compound & symmetry & system & method & remark & result & expt. \\
\hline
orthorhombic NbVW & No. 74 & neutral vanadium vacancy (Vac$_{V}$), supercell size: 36 atoms & r2SCAN & - & mean radial displacement of the defect's first coordination shell (positive outward) -0.106 Å; largest displacement of a host atom 0.118 Å & - \\
Y3Co2Ni & P4/mmm & (110) surface, 4.7 Å film & PBEsol+DMFT & - & maximum long-time d-shell magnetic moment in the paramagnetic phase 0.450 Bohr magnetons; instantaneous d-shell moment (maximum over sites) 1.477 Bohr magnetons; quasiparticle mass renormalization 1.553 & - \\
tetragonal Ga$_{2}$Sn$_{2}$Bi & No. 127 & (100) face, 8.6 Å thick layer & HSE06 & - & computed band gap 0.0 eV & - \\
BaPd2Sb2 & - & (100) film, about 7 Å thick & optB88-vdW & - & WF 3.8 eV & - \\
C2NH8Br & P21/m & Se substituting for Br, 1 in 4 & DD-RSH-CAM & - & computed E$_{gap}$ (HOMO-LUMO) 3.852 eV; total spin magnetic moment of the cell 1 Bohr magnetons; largest single-site spin moment (m$_{max}$) 0.548 Bohr magnetons & - \\
Cu2LaSbO2SSe & Imm2 & - & vdW-DF-cx & - & orientationally averaged effective hole mass (harmonic average) 1.044 m_e & - \\
hexagonal Ti$_{6}$CuTeSe & No. 174 & - & HSE06 & - & computed band gap 0.0 eV & - \\
ScAl4N5 & I-4m2 & neutral Al vacancy (site 1 of 2), 50-atom cell & r2SCAN & - & computed largest spacing between adjacent energy levels near the Fermi level 1.705 eV; computed E$_{gap}$ (HOMO-LUMO) 0.504 eV & Sc0.20Al0.80N (wurtzite, P63mc): band gap = 5.4 eV (film, optical absorption) \\
orthorhombic BaCaSnAsP & No. 36 & - & MACE-MPA-0 (machine-learned potential) & - & isotropic aggregate V$_{S}$ 1.930 km s⁻¹; elastic Debye temperature θ$_{D}$ 206.9 K & - \\
monoclinic ordered Cd$_{0.6}$Zn$_{0.4}$S$_{0.6}$Te$_{0.4}$ & No. 8 & (010) face, 4.2 Å thick layer & HSE06 & - & computed band gap 3.2 eV & - \\
orthorhombic Zr$_{2}$TiIr$_{2}$In$_{3}$ & No. 38 & (010) face, 6.4 Å thick layer & r2SCAN & - & WF 4.1 eV & - \\
tetragonal Ba$_{2}$Sr$_{2}$Bi$_{2}$S & No. 139 & - & r2SCAN & - & orientationally averaged effective hole mass (harmonic average) 0.517 m_e & - \\
orthorhombic U$_{3}$O$_{8}$ & No. 65 & - & HSE06 & doubtful & computed band gap 1.5 eV & U3O8 (Amm2): band gap = 1.89 eV (film, UV-vis spectroscopy) \\
monoclinic Tl$_{2}$CSe$_{2}$S & No. 9 & - & LAK & doubtful: it includes the strain energy of another functional's geometry & E$_{mix}$ (ref. Tl$_{2}$CS$_{3}$ and Tl$_{2}$CSe$_{3}$, both C2/c) -3.621 meV/atom & - \\
Ga4PAs3 & P-4m2 & neutral P-on-As antisite (site 2 of 2), 32-atom cell, from the pure elements & HSE06 & doubtful: it includes the strain energy of another functional's geometry & formation enthalpy -0.1 eV & - \\
Mg2AgInS4 & Cm & - & HSE06 & - & formation energy from the elements -1.0 eV atom⁻¹ & - \\
tetragonal scheelite BiVO$_{4}$ & - & (101) face, 4.7 Å thick layer & PBEsol+U & doubtful: it includes the strain energy of another functional's geometry & γ$_{surf}$ 0.5 J m-2 & - \\
rhombohedral TiV$_{2}$NiSi$_{2}$ & No. 166 & - & PBEsol & without LO-TO splitting & highest optical phonon frequency at Γ 388 1/cm & - \\
trigonal ZrNbTe$_{4}$ & No. 164 & tantalum substituting for niobium (Ta$_{Nb}$), site fraction 1/4 & BEEF-vdW & doubtful: it includes the strain energy of another functional's geometry & substitution energy 0.3 eV & - \\
tetragonal Nb$_{2}$Sn & No. 139 & neutral tin vacancy (V$_{Sn}$), supercell size: 27 atoms & PBEsol & - & density of states N(E) averaged over approximately E$_{F}$ ± 0.4 eV 0.738 states/eV per atom & - \\
tetragonal CeRuSi$_{3}$ & No. 107 & (100) face, 10.4 Å thick layer & v2-sregTM & - & WF 4.1 eV & - \\
hexagonal ordered Nb$_{2}$BSn$_{0.5}$Ge$_{0.5}$ & No. 187 & - & r2SCAN+SOC & - & density of states N(E) averaged over approximately E$_{F}$ ± 0.2 eV 0.486 states/eV per atom & - \\
orthorhombic Ga$_{6}$N$_{2}$As$_{3}$Sb & No. 25 & - & PET-OMat-S (machine-learned potential) & - & bulk modulus B 72 GPa & - \\
TiAlN2 & R-3m & (11-20) surface, 8.7 Å film & TM & - & WF 3.9 eV & - \\
monoclinic Ni$_{6}$CuAl$_{5}$ & No. 12 & rhodium substituting for nickel (Rh$_{Ni}$) (next to 7 Al, 1 Cu and 6 Ni), site fraction 1/12 & PET-OMat-S (machine-learned potential) & - & substitution energy -0.6 eV & - \\
tetragonal Sc$_{4}$NbCo$_{5}$ & No. 123 & (101) face, 12.1 Å thick layer & r2SCAN+rVV10 & - & computed band gap 0.0 eV & - \\
triclinic ordered Cu$_{2}$HgSiS$_{2}$Te$_{0.5}$Se$_{1.5}$ & No. 1 & - & r2SCAN & doubtful: the gap is so narrow that the bands may be inverted & orientationally averaged effective hole mass (harmonic average) 0.379 m_e & - \\
hexagonal YSi$_{2}$ & - & germanium substituting for silicon (Ge$_{Si}$), site fraction 1/16 & HSE06 & doubtful: it includes the strain energy of another functional's geometry & substitution energy 0.2 eV & - \\
hexagonal Li$_{3}$Sb & - & at a (0001) biaxial strain of +2.4% & HSE06 & - & computed largest spacing between adjacent energy levels near the Fermi level 1.101 eV; computed E$_{gap}$ (HOMO-LUMO) 1.101 eV & Li3Sb (hexagonal, P63/mmc): band gap = 1.0 eV (n-type) \\
orthorhombic Hf$_{3}$Nb$_{6}$Al$_{5}$Hg & No. 65 & dopants close together & HSE06 & doubtful: it includes the strain energy of another functional's geometry & binding energy E$_{b}$ of the defect pair (negative for attraction) -0.049 eV & - \\
rhombohedral Y$_{2}$Se$_{3}$ & No. 167 & (0001) face, 9.6 Å thick layer & HSE06 & - & electron affinity (EA) 4.3 eV & - \\
Ti3VB4 & Cm & - & MACE-MPA-0 (machine-learned potential) & - & bulk modulus B 221 GPa & - \\